GaSe, Si at the Ga position in a sheet, 1 in 18 by PBEsol (remark: doubtful) => work function 3.83 eV
bcc Fe by PBEsol => volume 11.0 Å³/atom; vs measured: volume = 11.77 Å³/atom (300 K, diffraction)
rock-salt SnTe (Fm-3m), (001) surface, 15.7 Å film by SCAN (remark: doubtful: it includes the strain energy of another functional's geometry) => surface energy 0.21 J/m2
Hf2CSn MAX phase (P63/mmc), neutral Sn vacancy, 32-atom cell by r²SCAN => mean outward shift of the defect site's first shell of neighbours -0.014 Å, largest shift of a host atom 0.062 Å
Ga2TeSe, neutral Se on the Te site in a sheet, 36-atom cell by HSE06 (remark: doubtful) => electron affinity 3.69 eV
cubic Li3TlTe3 (Pm-3m), Hg at the Tl position, 1 in 4 by PBEsol (remark: doubtful: the average over energy may be far from the value at the Fermi level itself, and can even change the other way) => density of states within about 0.4 eV of the Fermi level 0.372 states/eV per atom
rhombohedral BiAlO3 (R3c), (11-20) surface, 8.1 Å film by HSE06@PBE => ionization energy 6.22 eV
rock-salt AlAs (Fm-3m) by GFN1-xTB (tight binding) => volume 16.5 Å³/atom; vs measured: AlAs (F-43m): volume = 22.67 Å³/atom (diffraction)
Ca4Se3O (Pm-3m) by PBEsol => energy of formation -2.04 eV/atom
trigonal GaInAsSb (P3m1) by PBE => lattice constant a 4.373 Å, lattice constant c 7.204 Å, density 5.305 g/cm³, mean distance to the nearest neighbour 2.595 Å, shortest distance between two atoms 2.505 Å
Ta2VS6, sheet by PBE => density of states within about 0.4 eV of the Fermi level 0.577 states/eV per atom, spin polarisation near the Fermi level -6.11 %, largest spin moment on one atom 0.672 μB
rhombohedral GaAlPSb (R3m), (11-20) surface, 6.3 Å film by PBEsol => work function 5.03 eV